Simulation summary

[hybrid DFT (HSE06)] AuAg2Cs3Sb2 (C2/m, No. 12): theoretical direct band gap = 1.89 eV
[hybrid DFT (HSE06)] SnBaAg2Se4 (I222, No. 23): theoretical direct band gap = 1.13 eV
[HSEsol] lead bromofluoride (PbBrF) (Pnma, No. 62): theoretical direct band gap = 4.46 eV, ρ_calc = 7.41 g/cc, E_compound − E_competing phases = 11 meV per atom
[hybrid DFT (HSE06)] caesium molybdate (Cs2MoO4) (Fd-3m, No. 227): theoretical direct band gap = 5.21 eV, ρ_calc = 4.43 g/cc, E_compound − E_competing phases = 93 meV per atom; vs lab value: Cs2MoO4 (orthorhombic, Pnma): density 4.36 g/cm³ (ceramic, 298 K, theoretical density from X-ray lattice parameters, powder XRD)
[r2SCAN+U] Mn2Rb2HF5 (Cm, No. 8): theoretical direct band gap = 4.64 eV
[hybrid DFT (HSE06)] AcSn2Br7 (Cc): theoretical direct band gap = 3.65 eV
[hybrid DFT (HSE06)] GaNa3H6 (Cc, No. 9): theoretical direct band gap = 4.87 eV
[r2SCAN0] KZnBe3F9 (P-6c2): theoretical direct band gap = 10.06 eV, ρ_calc = 2.83 g/cc, E_compound − E_competing phases = -15 meV per atom
[hybrid DFT (HSE06)] elpasolite ScLiK2F6 (Fm-3m, No. 225): theoretical direct band gap = 9.49 eV
[hybrid DFT (HSE06)] Ba3InS4Br (P-43m): theoretical direct band gap = 3.94 eV
[r2SCAN+U] MnKF5 (P4/m, No. 83): theoretical direct band gap = 2.30 eV
[r2SCAN+U] BaFeF4 (I4/mcm): theoretical direct band gap = 3.66 eV
[hybrid DFT (HSE06)] CoLiK2H6 (Fm-3m, No. 225): theoretical direct band gap = 4.12 eV
[hybrid DFT (HSE06)] Lu2O2Te (P-3m1, No. 164): theoretical direct band gap = 1.16 eV
[hybrid DFT (HSE06)] BiSrRb (Pnma, No. 62): theoretical direct band gap = 1.29 eV
[hybrid DFT (HSE06)] lithium titanium silicate (Li2TiSiO5) (P4/nmm, No. 129): theoretical direct band gap = 5.62 eV
[hybrid DFT (HSE06)] NaSmO2 (C2/c) (remark: 4f levels left out): theoretical direct band gap = 5.40 eV
[r2SCANh] Sr2HfGeO6 (I4/m): theoretical direct band gap = 6.34 eV, ρ_calc = 7.11 g/cc, E_compound − E_competing phases = 7 meV per atom
[DFT-PBE] spinel magnesium thiochromite: theoretical direct band gap = 1.15 eV
[r2SCANh] GaLaN2 (I-42d, No. 122): theoretical direct band gap = 3.19 eV, ρ_calc = 6.80 g/cc, E_compound − E_competing phases = 152 meV per atom
[hybrid DFT (HSE06)] VCrLiF6 (P-31c, No. 163): theoretical direct band gap = 2.50 eV, ρ_calc = 3.84 g/cc
[r2SCAN+rVV10] AgCoCrF7 (Cc): theoretical direct band gap = 0.46 eV
[HSEsol] defect chalcopyrite cadmium thiogallate: theoretical direct band gap = 3.30 eV, ρ_calc = 4.07 g/cc, E_compound − E_competing phases = -30 meV per atom; vs lab value: smallest direct gap 3.25 eV (thiogallate, 300 K, forbidden transition, optical), density 4.03 g/cm³ (defect chalcopyrite)
[hybrid DFT (HSE06)] ZnBa2Sb2 (Ibam, No. 72): theoretical direct band gap = 0.99 eV
[hybrid DFT (HSE06)] lithium peroxide (Li2O2) (P-62m, No. 189): theoretical direct band gap = 5.20 eV; vs lab value: Li2O2 (P63/mmc): optical gap 3.0 eV (powder, 295 K, UV/Vis diffuse reflectance)
[hybrid DFT (HSE06)] GaZn2SbN4 (Pc, No. 7): theoretical direct band gap = 2.05 eV
[hybrid DFT (HSE06)] KSbSe2 (Pm, No. 6): theoretical direct band gap = 0.72 eV
[hybrid DFT (HSE06)] Zn2In2S5 (P63mc): theoretical direct band gap = 0.86 eV; vs lab value: optical gap 2.65 eV (hexagonal, 77 K, from fundamental absorption edge)
[hybrid DFT (HSE06)] KAsSe2 (Cc, No. 9): theoretical direct band gap = 2.53 eV
[hybrid DFT (HSE06)] ZrK3BBr10 (R3m, No. 160): theoretical direct band gap = 3.88 eV
[hybrid DFT (HSE06)] AuCsI2 (I41/amd, No. 141): theoretical direct band gap = 3.87 eV
[hybrid DFT (HSE06)] Tl2Au3CsAs2 (R-3m, No. 166): theoretical direct band gap = 1.07 eV